GW (G0W0@r2SCAN) predicts that CsKTe (P4/nmm, #129) has a calculated band gap of 3.6 eV.
HSEsol predicts that a (001)-oriented LaRh4Sn6 surface (I-42m, #121) (4.8 Å thick film) has a calculated band gap of 0.0 eV.
HSE06 predicts that a (100)-oriented NaNpCO5 surface (Pmn21, #31) (9.7 Å thick film) has a calculated band gap of 0.8 eV.
PBEsol+D3(BJ) predicts that CsAuSe3 (C2/c) has a calculated band gap of 1.3 eV.
HISS gives V2Pt3Se5Te5 (Cm, #8) a calculated band gap of 0.0 eV.
HISS gives ordered CdS0.4Te0.6 (Imm2, #44) a calculated band gap of 1.5 eV.
r2SCAN predicts that a (110) thin film of ordered Sr1.5Ca0.5Zn (t ≈ 8 Å, outermost Ca atoms replaced with Cd) has a calculated band gap of 0.0 eV.
vdW-DF-cx gives a (010)-oriented Nb2Ni2GeSi surface (Pmc21, #26) (14.2 Å thick film) a calculated band gap of 0.0 eV.
r2SCAN+D3(BJ)+SOC predicts that the (110) surface of AgCu2Al (P4mm) (6.5 Å film) has a calculated band gap of 0.0 eV.
HSE06 gives the (001) surface of TiGa (I41/amd) (4.8 Å film) a calculated band gap of 0.0 eV.
PBEsol predicts that a (001)-oriented YAgSnTe3 surface (P21/m, #11) (9.4 Å thick film) has a calculated band gap of 1.1 eV.
LDA gives ordered Si0.5Ge0.5 (P4122, #91) a calculated band gap of 0.4 eV. Measurements on Si0.5Ge0.5 (alloy, amorphous) find an optical gap of 1.43 eV (film, hydrogenated a-Si,Ge:H, about 50 at.% Ge, magnetron sputtered, Tauc plot).
GW (G0W0@PBE) predicts that Mo4SeS2Te5 (Cm, #8) has a calculated band gap of 0.8 eV.
mBJ predicts that ordered PbS0.25Te0.75 (P-1, #2) has a calculated band gap of 1.2 eV.
HSE06 gives a (100)-oriented Ir2Pt surface (I4/mmm, #139) (6.8 Å thick film) a calculated band gap of 0.0 eV.
HSE03 predicts that a (11-20)-oriented VSnO2 surface (R-3m, #166) (6.1 Å thick film) has a calculated band gap of 0.0 eV.
r2SCAN predicts that Pt3Cu4Al (R3m, #160) has a calculated band gap of 0.0 eV.
HISS predicts that a (100)-oriented ordered InAs0.5Sb0.5 surface (P4/nmm, #129) (5.7 Å thick film) has a calculated band gap of 0.0 eV. Experiment gives InAs0.5Sb0.5 (alloy, zinc blende, F-43m) a band gap of 0.11 eV (film, 5 K, magneto-infrared transmission).
r2SCAN predicts that a (100)-oriented Nb8In surface (I4/mmm, #139) (9.8 Å thick film) has a calculated band gap of 0.0 eV.
HSE06 gives a (110)-oriented Sc3Ru2Co surface (P4/mmm, #123) (8.9 Å thick film) a calculated band gap of 0.0 eV.
r2SCAN+rVV10 gives Ti3FeRh2 (P4/mmm) a calculated band gap of 0.0 eV.
PBEsol gives Cs2NH5 (Cm, #8) a calculated band gap of 2.9 eV.
LDA gives a (11-20)-oriented BaSnO3 surface (R-3, #148) (11.4 Å thick film) a calculated band gap of 2.5 eV. Measurements on bulk BaSnO3 (cubic perovskite, Pm-3m) find a band gap of 2.97 eV (single crystal, 300 K, STEM-EELS).
r2SCAN predicts that a (100)-oriented BaPtGe3 surface (I4mm, #107) (6.8 Å thick film) has a calculated band gap of 0.0 eV.